First-principles data

At the r²SCAN level, CaTi2O5 (#59) shows a cell volume per atom of 12.8 Å3/atom.
According to r²SCAN, A-site-ordered spinel CuInCr4S8 has a cell volume per atom of 18.2 Å3/atom.
According to r²SCAN, Sr2Zn2O2SeS (#156) has a cell volume per atom of 19.9 Å3/atom.
At the r²SCAN level, Na3BO3 (#14) shows a cell volume per atom of 11.9 Å3/atom. When Na3BO3 (P21/c) is measured, the volume is 12.18 Å³/atom (diffraction).
According to r²SCAN, W3P (#121) has a cell volume per atom of 14.5 Å3/atom.